Formula & Space group & System & Functional & Result & experiment \\
\hline
FeOF & P21/c & - & HSE06 & computed E_gap 4.17 eV & - \\
orthorhombic PtAu7In2 & Cmmm & - & r²SCAN & shear modulus 20 GPa; tensile modulus 58 GPa & - \\
hexagonal AgBiS2 & P6_3/mmc & - & r2SCAN+D4 & V/N 22.6 Å³/atom & AgBiS2 (P-3m1): volume = 22.79 Å³/atom (diffraction) \\
orthorhombic Mn2FeSn3 & Cmmm & - & GGA-PBE & V/N 18.4 Å³/atom & - \\
tetragonal Eu2SeF2 & I4/mmm & - & r²SCAN & mass density 7.00 g cm⁻³; decomposition energy ΔEd (compound minus competing phases) 45 meV atom⁻¹; cohesive energy per atom 5.07 eV/atom & - \\
tetragonal CaMn2As2 & I4/mmm & transition: Néel & r2SCAN linear response & Weiss temperature from linear-response exchange parameters -2844 K & - \\
monoclinic CsBiHg2Cl6 & Pc & - & HSE06 & computed Eg^dir 3.49 eV & - \\
CaBeCl4 & I41/a & - & PBE0 & formation energy from the elements -2.00 eV/atom & - \\
LiMn2AsS & P4mm & - & r²SCAN & net spin moment 0.00 μB/atom & - \\
tetragonal HfTaVO6 & P4_2nm & - & GGA-PBE & mass density 7.92 g cm⁻³; decomposition energy ΔEd (compound minus competing phases) 41 meV atom⁻¹; cohesive energy per atom 7.15 eV/atom; density of states at the Fermi energy 0.31 per eV per atom & - \\
trigonal K3Nb3Si2O13 & P31c & - & r2SCAN+rVV10 & mass density 3.88 g cm⁻³; decomposition energy ΔEd (compound minus competing phases) -9 meV atom⁻¹; cohesive energy per atom 6.23 eV/atom & - \\
SnVF8 & C2/m & - & HSE06 & computed E_gap 4.12 eV & - \\
GdRhTl5 & P4/mmm & - & r²SCAN & net spin moment 0.00 μB/atom & - \\
BaAu2SnSe4 & I222 & - & r²SCAN & V/N 29.8 Å³/atom & - \\
Sr2CoIrO6 & Fm-3m & - & r²SCAN & formation energy from the elements -1.96 eV/atom & - \\
Cs2SnBiAs & C2/m & - & HSE06 & computed E_gap 1.16 eV & - \\
monoclinic CoIrGe2 & P2_1/m & NM calculation & r²SCAN & formation energy from the elements -0.19 eV/atom & - \\
monoclinic Sr3Cd2As4 & C2/m & - & r²SCAN & net spin moment 0.00 μB/atom & - \\
Ba3SrTa2O9 & P-3m1 & - & DD-r2SCANH with spin-orbit coupling & computed E_gap 5.92 eV & - \\
monoclinic Y2Fe9S8 & C2/m & - & r²SCAN & V/N 16.6 Å³/atom & - \\
rhombohedral Ca2Pt3Ga & R-3m & - & r²SCAN & net spin moment 0.00 μB/atom & - \\
rhombohedral ordered Mg0.5Cd0.5PtO3 & R3 & - & r²SCAN & V/N 11.5 Å³/atom & - \\
LaNi8BeSi4 & I4/mcm & - & r²SCAN & formation energy from the elements -0.62 eV/atom & - \\
triclinic Mn3(TeO3)4 & P-1 & - & r2SCAN+U & mass density 5.63 g cm⁻³ & - \\
tetragonal AgSnTe2 & I4_1/amd & - & r²SCAN & formation energy from the elements -0.17 eV/atom & - \\
tetragonal TcF4 & I-42m & - & r²SCAN & mass density 3.92 g cm⁻³; decomposition energy ΔEd (compound minus competing phases) 20 meV atom⁻¹; cohesive energy per atom 4.31 eV/atom & - \\
monoclinic Ni(NH3)2I2 & C2/m & - & r2SCAN+rVV10 & net spin moment 0.00 μB/atom & - \\
TiWO4 & I41md & - & r²SCAN & formation energy from the elements -2.62 eV/atom & - \\
orthorhombic Rb2MgNi2Se4 & Fmmm & - & r2SCAN+rVV10 & V/N 26.2 Å³/atom & - \\
orthorhombic MoBr3 & Pmmn & - & r2SCAN+rVV10 & net spin moment 0.00 μB/atom & - \\
monoclinic ThHfTe5 & P2_1/m & start: r²SCAN & GW (G0W0@r2SCAN) & computed E_gap 1.15 eV & - \\
tetragonal CsSr2Cl5 & I-4m2 & - & r2SCAN+rVV10 & εp of occupied Cs states -5.88 eV; energy of the Cl p band bottom relative to the Cs p band top 3.24 eV & - \\